DFT results

Q: What does DFT-r2SCAN give for CaRuPb2O6 (calcium ruthenium lead oxide) [R-3, rhombohedral] (uniaxially strained by +4.5% along [1-100], zero transverse strain)?
A: The density of states within about 0.2 eV of the Fermi level is 0.216 states/eV per atom, the spin polarisation near the Fermi level is 99.38 %, the largest spin moment on one atom is 1.335 μB and the uniaxial stress, positive in tension is 6.032 GPa.

Q: What does WC give for ZrAgZn6 [P4/mmm]?
A: The density of states within about 0.2 eV of the Fermi level is 0.295 states/eV per atom.

When AlFe2B2 (Cmmm) is measured, the ordered moment is 1.3 μB (for Fe, at 8 K, by neutron diffraction, on a powder).
Q: What does LDA (VWN) give for AlFe2B2 MAB phase?
A: The density of states within about 0.2 eV of the Fermi level is 0.662 states/eV per atom, the spin polarisation near the Fermi level is -7.00 % and the largest spin moment on one atom is 1.012 μB.

Task: estimate the AM05 result for CoPtNiSi3 [Pmm2].
Answer: density of states within about 0.2 eV of the Fermi level 0.548 states/eV per atom

Task: estimate the DFT-HSE06 result for NbS (niobium sulfide) [P-6m2, hexagonal] (-1% biaxial strain parallel to (10-10)).
Answer: density of states within about 0.2 eV of the Fermi level 0.498 states/eV per atom, mean Fermi velocity 6.904 10⁵ m/s, energy relative to the unstrained cell 3.624 meV/atom and mean in-plane stress, positive in tension -3.942 GPa

Task: estimate the SCAN result for Mg3La3Pt2Ni intermetallic [P-62m, hexagonal].
Answer: density of states within about 0.2 eV of the Fermi level 0.752 states/eV per atom

Q: What does v2-sregTM give for MnCo2Al [Fm-3m] (-1.6% biaxial strain in the (110) plane)?
A: The density of states within about 0.2 eV of the Fermi level is 0.461 states/eV per atom, the mean Fermi velocity is 1.716 10⁵ m/s, the spin polarisation near the Fermi level is 90.76 % and the largest spin moment on one atom is 2.560 μB.

Q: What does DFT-r2SCAN give for Sn4HgS2Te3 [I4/mmm, tetragonal]?
A: The density of states within about 0.2 eV of the Fermi level is 0.290 states/eV per atom.